First-principles data

Within r²SCAN+rVV10, a two-dimensional structure of Nb2TiSe6 (space group C2/m) (1 ML) is found to have a calculated bandgap energy of 0.0 eV.

Within r²SCAN, Cr5Al (space group P4/mmm) (remark: doubtful) is found to have a magnetic moment per atom of 0.5 μB/atom.

Within MACE-MPA-0 (machine-learned potential), Fe6GaAl (space group P4/mmm) is found to have a ΔEf of -0.1 eV per atom.

Within r²SCAN+SOC, Sn6CuAg5 (space group R-3) (remark: doubtful: the cell and its end members may not have kept one structure) is found to have an energy relative to the composition-weighted average of SnCu and SnAg in their P63/mmc forms of 7.156 meV per atom.

Within r²SCAN, IrCo4 (space group I4/m) is found to have an electronic density of states near the Fermi level (within about 0.2 eV) of 0.748 states/eV per atom, a DOS spin polarization near EF of -61.19 % and a maximum atom-resolved spin moment of 1.986 Bohr magnetons.

Within r²SCAN+D3(BJ), the (11-20) facet of ordered In0.8Al0.2P0.8Sb0.2 (space group Cm) (8.4 Å slab) is found to have an E_vac − E_VBM of 5.3 eV.

A neutral silver-on-palladium antisite (Ag_Pd) (site 1 of 4) in ScPd9Ag2 (space group P4/mmm) (24-atom simulation cell, with respect to the elemental phases) was studied in PET-OMat-S (machine-learned potential), where its formation energy equals 0.5 eV.

Within r²SCAN, Sc6O5 (space group C2/m) is found to have a ΔEf of -2.9 eV per atom.

Within r²SCAN+SOC, the (110) surface of Sr2CaBN3 (space group P4/mmm) (7.8 Å film) is found to have an E_vac − E_VBM of 2.9 eV.

A neutral copper vacancy (V_Cu) in Sc4PdCu2Ga (space group R-3m) (32-atom simulation cell, with respect to the elemental phases) was studied in GGA-PBEsol, where its formation energy equals 1.0 eV.

Within r²SCAN, ordered Al0.5In1.5Cu (space group Fmm2) is found to have a V/N of 18 Å³/atom.

Within HSE, a neutral platinum vacancy (V_Pt) in Zr2PtGa2 (space group P4/mbm) (30-atom supercell) is found to have an electronic density of states near the Fermi level (within about 0.4 eV) of 0.362 states/eV per atom.

The (001) facet of ordered Mg0.2Cd0.8O (space group I4/m) (6.9 Å slab) was studied in r²SCAN, where its electron affinity (EA) equals 4.1 eV.

BeZn3Se2S2 (space group Cmm2) was studied in OFR2, where its directionally averaged hole effective mass (harmonic mean) equals 0.429 mₑ and its energy relative to the composition-weighted average of BeZn3Se4 and BeZn3S4 in their P-43m forms equals 10.30 meV per atom.

Within MACE-MPA-0 (machine-learned potential), RuCoNi (space group I4mm) is found to have a wavenumber of the lowest-lying optical phonon at the Brillouin zone centre (negative if imaginary) of 144.7 cm^-1.

A neutral hydrogen interstitial defect (H_i) in ScRu6P4 (space group P-6m2) (33-atom supercell) was studied in r²SCAN, where its maximum displacement of a host atom from its unrelaxed position equals 0.261 angstrom.

Within GGA-PBEsol, Co2FeGe (space group Pm-3m) is found to have a ΔEf of -0.1 eV per atom. Experiment gives Co2FeGe (Fm-3m) a formation enthalpy of -46 kJ/mol (give or take 0.022, at 298 K, by direct synthesis calorimetry).

Within HSE, the (11-20) facet of CsTiO6I (space group P312) (5.2 Å slab) is found to have an electron affinity (EA) of 3.7 eV.

Within EAM (force field), Co2Ag2Cu (space group R3m) is found to have a bulk modulus of 142 GPa.

Within MACE-MPA-0 (machine-learned potential), YTaO4 (space group I41/amd) is found to have a V/N of 15 Å³/atom. In the lab, YTaO4 (P2/c) shows a volume of 12.22 Å³/atom (diffraction).

Within GGA-PBEsol, the (110) facet of HfPd2Au (space group P4/mmm) (12.1 Å slab) is found to have a WF of 4.7 eV.

A neutral nickel interstitial (Ni_i) in Pd3NiSe4 (space group P42/m) (32-atom simulation cell, with respect to the elemental phases) was studied in r²SCAN, where its formation energy equals 1.1 eV.

MoW2Mn6Si3 (space group C2/m) was studied in GGA-PBEsol, where its V/N equals 12 Å³/atom.

The (100) surface of AgHg2AlS4 (space group I-42m) (5.8 Å film) was studied in PET-OMat-S (machine-learned potential), where its γ_surf equals 0.3 J m⁻².